With HSE06 hybrid DFT, we obtain for AlGeHSr (space group No. 156) a net moment of 0.00 μB/atom.

With r2SCAN meta-GGA, we obtain for GdBO3 (gadolinium orthoborate) (space group No. 221) a net moment of 0.00 μB/atom. When GdBO3 (C2/c) is measured, the saturation moment per atom is 1.32 μB (powder, 2 K, magnetisation saturated in 9 T).

Calculations on intermetallic Li5Ir2Sn (space group No. 224) with r2SCAN meta-GGA yield a net moment of 0.00 μB/atom.

Calculations on iron selenide (Fe4Se5) (space group No. 85) with r2SCAN meta-GGA yield a net moment of 0.00 μB/atom.

With GGA-PBE, we obtain for intermetallic Ta3Pt (space group No. 223) a net moment of 0.00 μB/atom.

With r2SCAN meta-GGA, we obtain for intermetallic TbAu2Pb5 (space group No. 38) (remark: 4f moments left out) a net moment of 0.00 μB/atom.

With r²SCAN+rVV10, we obtain for thallium silver selenide (TlAgSe) (space group No. 194) a net moment of 0.00 μB/atom.

Calculations on sodium chromium fluoride (NaCrF4) (space group No. 14) with r2SCAN meta-GGA yield a net moment of 0.00 μB/atom.

Calculations on CsLa2Ti2NbO10 (space group P4/mmm) with GGA-PBE yield a net moment of 0.00 μB/atom.

With r²SCAN+U, we obtain for lithium chromium technetium oxide (LiCrTcO4) (space group No. 91) a net moment of 0.00 μB/atom.

With r²SCAN+U, we obtain for LiMnO2 (lithium manganese dioxide) (space group No. 15) a net moment of 0.00 μB/atom.

Calculations on LaFe2AsF4 (space group C2/m) with r²SCAN+U yield a net moment of 0.00 μB/atom.